Task: estimate the HSEsol result for In4AlSb3As2 in Imm2.
Answer: calculated smallest direct gap 0.557 eV and directionally averaged hole effective mass (harmonic mean) 0.093 m₀

Task: estimate the HSE result for SnMoY in P4/nmm.
Answer: calculated VBM–CBM gap 0.0 eV

Q: What does GGA-PBEsol give for IrSbTe in P213?
A: The bulk modulus K is 140 GPa.

Task: estimate the mBEEF result for VGe<sub>2</sub> in I4/mmm.
Answer: enthalpy of formation -0.2 eV/atom

Q: What does PET-OMAD-S (machine-learned potential) give for ordered Sn<sub>0.2</sub>Ge<sub>0.4</sub>Si<sub>0.4</sub> in R3m?
A: The enthalpy of formation is 0.1 eV/atom.

Q: What does GGA-PBEsol give for Cd6S5Se in Pmm2 (remark: without LO-TO splitting)?
A: The highest optical phonon frequency at Γ is 290 cm^-1.

Task: estimate the vdW-DF3-opt2 result for CsCl-type AlRu ((110) in-plane biaxial strain of -0.75%).
Answer: DOS within ~0.2 eV of E<sub>F</sub> 0.785 states/eV per atom, mean Fermi velocity ⟨v<sub>F</sub>⟩ 5.598 10⁵ m/s, energy relative to the unstrained structure 1.949 meV/atom and avg. in-plane stress (+ = tension) -3.182 GPa

Q: What does GGA-PBEsol give for Rb2PdF2IBr in Pm?
A: The polycrystalline shear wave velocity is 1.090 km s⁻¹ and the Debye characteristic temperature from elastic data is 119.5 K.

Q: What does r²SCAN give for Pb2Sn2SSe3 in Pmm2 (+1.5% uniaxial strain along [010]) (remark: without LO-TO splitting)?
A: The highest optical phonon frequency at Γ is 196 cm^-1.

Q: What does TASK give for Ti<sub>3</sub>N<sub>4</sub> in C2/m?
A: The calculated VBM–CBM gap is 0.7 eV.
As measured, Ti3N4 (phase not stated) has an optical gap of 0.93 eV.

Task: estimate the HSE result for K2PbGeBr6 in R3 (at 6 GPa).
Answer: average volume per atom 28 Å^3/atom

Task: estimate the MACE-MPA-0 (machine-learned potential) result for AlZnAgSc in F-43m.
Answer: average volume per atom 17 Å^3/atom

Task: estimate the r²SCAN result for Cd<sub>3</sub>SeTe<sub>2</sub> in I-4m2.
Answer: highest zone-center phonon frequency of the computed cell 166.8 cm^-1

Q: What does r²SCAN give for SnSr<sub>3</sub>Li<sub>4</sub>SiN<sub>6</sub> in Cm?
A: The enthalpy of formation is -0.8 eV/atom.

Q: What does GGA-PBEsol give for SnHgCuAgS<sub>4</sub> in I-4 ((100) in-plane biaxial strain of +1.5%)?
A: The minimum optical phonon frequency ω<sub>min</sub> at the Γ point (imaginary modes negative) is 34.26 cm^-1.

Task: estimate the r2SCAN+rVV10 result for Co<sub>3</sub>Sc<sub>2</sub>LuC<sub>6</sub> in C2.
Answer: enthalpy of formation -0.4 eV/atom

Task: estimate the HSE result for Sr3Sb2O8 in R-3m.
Answer: average volume per atom 16 Å^3/atom

Q: What does RPA@r2SCAN give for ordered Hf<sub>0.5</sub>Zr<sub>0.5</sub>O<sub>2</sub> in Pmn2<sub>1</sub> (remark: doubtful: it includes the strain energy of another functional's geometry)?
A: The enthalpy of formation is -3.6 eV/atom.

Q: What does DFT-LDA give for 3R-AlAgO<sub>2</sub> (6 GPa)?
A: The average volume per atom is 10 Å^3/atom.
In the lab, AlAgO2 (P63/mmc) at ambient pressure shows a volume of 11.09 Å³/atom (diffraction).

Task: estimate the mBEEF result for Mn2CSb in P63/mmc.
Answer: calculated VBM–CBM gap 0.0 eV

Task: estimate the r2SCAN+rVV10 result for MnV<sub>3</sub>Ta<sub>2</sub> in R-3m.
Answer: enthalpy of formation -0.2 eV/atom

Task: estimate the GGA-PBEsol result for ordered Hf<sub>0.5</sub>Ti<sub>0.5</sub>Rh<sub>3</sub> in P4/mmm (remark: without LO-TO splitting).
Answer: highest optical phonon frequency at Γ 229 cm^-1

Q: What does DFT-LDA give for C<sub>2</sub>F<sub>4</sub> in P2<sub>1</sub>/c (remark: without LO-TO splitting)?
A: The highest optical phonon frequency at Γ is 1893 cm^-1.

Q: What does r²SCAN give for FeCo<sub>4</sub>Sc<sub>5</sub> in P4/mmm?
A: The volumetric mass density is 5.401 g/cm^3, the average distance from each atom to its closest neighbor is 2.720 Å, the cell parameter a is 3.140 Å, the cell length c is 16.10 Å and the ⟨d⟩ from the Fe site to its 8 NNs is 2.857 Å.